Benchmark for LiDyS2 (R-3m)

### Lattice constant c
| source | value | notes |
|---|---|---|
| measured | 18.47 Å | - |
| GGA-PBE | 18.51 Å | calculated |

### Lattice constant a
| source | value | notes |
|---|---|---|
| measured | 3.897 Å | - |
| GGA-PBE | 3.911 Å | calculated |